HSE06 predicts that the point defect Fe(Mn) in monoclinic MnCa2SbO6 (P21/m) (1 out of 4) (remark: not the ground state) has a theoretical largest energy gap near the Fermi level of 1.992 eV, a theoretical E_LUMO − E_HOMO of 1.992 eV, a net spin magnetic moment per cell of 17 μ_B and a maximum local spin moment of 4.159 μ_B.
PET-OMAD-S (machine-learned potential) gives the point defect Mg(Ca) (next to 6 Ca and 8 Pd) in tetragonal Pd4LaCa3 (P4/mmm) (1 out of 12) a substitution energy E_sub of 0.12 eV.
HSE06 gives tetragonal Mo2YLaO8 (I-4m2) a magnetic moment per atom of 0.17 Bohr magnetons per atom.
PET-OMAD-S+D3(BJ) (machine-learned potential) gives monoclinic calcium metavanadate (C2/c) a cell volume per atom of 15.4 A^3/atom.
PBEsol predicts that the (110) face of tetragonal SrHN (I4mm) (film thickness 15.9 Å) has an electron affinity χ of 1.26 eV.
HSE06 predicts that monoclinic ordered KAlSe0.5S0.5Te (C2) has a VRH shear modulus G of 10.71 GPa, a Young's modulus (Voigt–Reuss–Hill average) of 28.15 GPa, a ν_VRH of 0.315, a longitudinal acoustic velocity (polycrystalline average) of 3.502 km/s, a shear sound speed (polycrystalline) of 1.821 km/s and a Debye temperature (elastic) of 191.0 K.
BEEF-vdW gives the point defect Pd(Si) in hexagonal yttrium disilicide (P6/mmm) (1 out of 16) a DOS near EF (about ±0.4 eV) of 0.424 states/eV per atom.
LDA gives the neutral point defect Mn(S) in trigonal manganese(II) fluorosulfate (P-3) (supercell of 33 atoms) a net spin magnetic moment per cell of 16 μ_B and a maximum local spin moment of 4.513 μ_B.
OFR2 gives the point defect Cd(Mg) in tetragonal Pd3La2MgAs4 (P-4m2) (1 out of 4) (remark: doubtful: it includes the strain energy of another functional's geometry) a substitution energy E_sub of 0.95 eV.
r2SCAN predicts that monoclinic VTiS3 (P21/m) has a minimum interatomic distance of 2.251 Å.
PET-OMAD-S (machine-learned potential) gives the (010) surface of In2AlN2P (Imm2) (7.5 Å film) a γ_surf of 0.48 J/m^2.
r2SCAN predicts that a (100)-cut slab of GaZn2AgS4 (thickness ≈ 11 Å, indexed as {110} in the underlying tetragonal cell, O substituted for the outermost S) has an electron affinity χ of 4.42 eV.
HSE06 gives the (11-20) face of rhombohedral Al2Ga3N2As3 (R3m) (film thickness 5.5 Å) a theoretical bandgap of 1.20 eV.
HSE06 gives a (110)-cut slab of ZnYMgCa (about 10 Å thick, with barium in place of the outermost calcium) an electron work function of 2.82 eV.
ωB97X predicts that tetragonal BTO (P4mm) has a theoretical largest energy gap near the Fermi level of 8.360 eV and a theoretical E_LUMO − E_HOMO of 8.360 eV. Experiment gives BaTiO3 (P4mm) a band gap of 3.2 eV.
SOGGA gives tetragonal ZnPd6Ta (P4/mmm) a DOS near EF (about ±0.4 eV) of 0.494 states/eV per atom.
PBEsol gives a neutral Ge-on-Pd antisite (4-fold site) in CaPd2GaGe (P4/nmm) (30-atom cell) a DOS near EF (about ±0.4 eV) of 0.481 states/eV per atom.
HISS gives the (100) surface of FeCoPtNi (I-4m2) (7.3 Å film) (remark: doubtful: the cells may be in different spin or electronic states, so their differences needn't come from the stated change) a magnetic moment per atom of 1.68 Bohr magnetons per atom.
r2SCAN gives the point defect Ga(Al) in tetragonal ordered AlAs0.5Sb0.5 (I-42d) (1 out of 20) a cell parameter a of 5.929 Å, a cell parameter along the c axis of 11.81 Å, a mean dopant-site bond length (CN = 4) of 2.564 Å and a relative change in mean atomic volume of -0.059 %.
r2SCAN gives the (0001) face of rhombohedral Co4Rh (R-3m) (film thickness 10.1 Å) a DOS near EF (about ±0.2 eV) of 0.864 states/eV per atom, a spin polarisation in the vicinity of the Fermi level of -63.47 % and a maximum local spin moment of 1.919 μ_B.
r2SCAN predicts that rhombohedral In2Ag7Ba3 (R-3m) has a formation energy from the elements of -0.21 eV atom⁻¹.
HSE06 predicts that the neutral point defect O(i) in monoclinic TlNaK2I4 (P2/m) (32-atom simulation cell, with respect to the elemental phases) (remark: doubtful: it includes the strain energy of another functional's geometry) has a defect formation energy of 0.44 eV.
N12 predicts that hexagonal Ga2Ag3Ca (P6/mmm) has a DOS near EF (about ±0.4 eV) of 0.398 states/eV per atom.
MS1 predicts that Nb2GaC MAX phase (P63/mmc) has a DOS near EF (about ±0.4 eV) of 0.392 states/eV per atom.
HISS predicts that Ni substituting for Ge in WGe2 (I4/mmm) (5.56% Ni) has a DOS near EF (about ±0.4 eV) of 0.241 states/eV per atom.
vdW-DF2 gives the (0001) face of A-type plutonium sesquioxide (film thickness 11.7 Å) a maximum local spin moment of 4.965 μ_B.
vdW-DF3-opt1 predicts that the point defect Hg(Zn) in trigonal Zn2Cu2Sr3Sb4 (P-3m1) (1 out of 6) (remark: doubtful: it includes the strain energy of another functional's geometry) has a substitution energy E_sub of 0.38 eV.
r2SCAN predicts that tetragonal CrV7 (I4/mmm) has a theoretical bandgap of 0.00 eV.
HSE06 predicts that the point defect Ta(Ni) in hexagonal barium nickelate (P63mc) (1 out of 6) has a theoretical E_LUMO − E_HOMO of 1.573 eV, a net spin magnetic moment per cell of 1 μ_B and a maximum local spin moment of 0.856 μ_B.
HSEsol predicts that the (100) face of monoclinic ordered InP0.5Sb0.5 (C2) (film thickness 17.5 Å) (remark: doubtful: the k-mesh, or the interpolation on it, may be too coarse) has an E_vac − E_VBM of 5.10 eV.
LDA gives the neutral point defect V(Zr) (site 2 of 2) in orthorhombic TiZr2GeO8 (Cmm2) (supercell of 24 atoms) a net spin magnetic moment per cell of 4 μ_B and a maximum local spin moment of 0.887 μ_B.
MACE-MPA-0 (machine-learned potential) predicts that the (110) face of cubic manganese aluminum (Pm-3m) (film thickness 14.4 Å) has a γ_surf of 1.73 J/m^2.